- AlNaSi2S6 (Cc, No. 9), temperature: 300: Boltzmann equation in PBEsol directionally averaged lattice thermal conductivity κ_l at room temperature from the phonon BTE with PBEsol force constants 0.86 W/(m K), lattice thermal conductivity along the least conductive direction at room temperature (BTE, PBEsol) 0.56 W/(m K), max/min anisotropy ratio of κ_lat at room temperature from Boltzmann transport calculations using the PBEsol functional 2.20, average fractional linewidth Γ/ω at room temperature from the phonon BTE with PBEsol force constants 6.5 %, fraction of lattice thermal conductivity due to wave-like tunneling at room temperature from the Boltzmann transport equation with PBEsol 38 %
- RaHgO2 (R-3m): r2SCAN+rVV10 net magnetization 0.00 μB per atom
- MoO2Cl2·H2O (Pmn21, No. 31): r²SCAN mean atomic volume 15.7 Å³ per atom; vs experiment: volume 15.51 Å³/atom (diffraction)
- Ba3SbI3 (Pm-3m): r2SCAN+rVV10 largest principal effective mass of holes 0.42 mₑ, energy separation between the highest and second-highest valence bands at the VBM k-point 0.00 eV, minimum CB to CB+1 separation ΔE_min around the CBM 0.00 eV, smallest energy separation to the next band among states near the valence band maximum 0.00 eV, maximum electron or hole effective mass over all directions 0.45 mₑ, DOS effective mass (electron or hole, whichever is larger) 1.09 mₑ
- B2 PdLu: r²SCAN mass density 11.72 g/cm3, E_compound − E_competing phases 7 meV/atom, E_coh per atom 5.16 eV per atom, D(E_F) 0.52 per eV per atom
- Ge2SeCl2 (P-3m1, No. 164): HSE theoretical smallest valence-to-conduction band separation at the same k-point 1.86 eV
- TaThN3 (R-3c, No. 167): r²SCAN net magnetization 0.00 μB per atom
- CsHgScSe3 (P21/m): r2SCAN+rVV10 mass density 5.71 g/cm3, E_compound − E_competing phases 53 meV/atom, E_coh per atom 3.60 eV per atom
- cubic Al3Ti: r²SCAN ρ(300 K) 10.8 micro-ohm cm; vs experiment: Al3Ti (phase not stated): resistivity 16.5 μΩ cm (fused sample)
- CdHg (P4/mmm, No. 123): r2SCAN+rVV10 theoretical band gap 0.00 eV
- Tc2Ti3C4 (R-3m, No. 166): r²SCAN mean atomic volume 10.7 Å³ per atom
- TcScB2 (I41md, No. 109): r²SCAN ΔE_f -0.69 eV per atom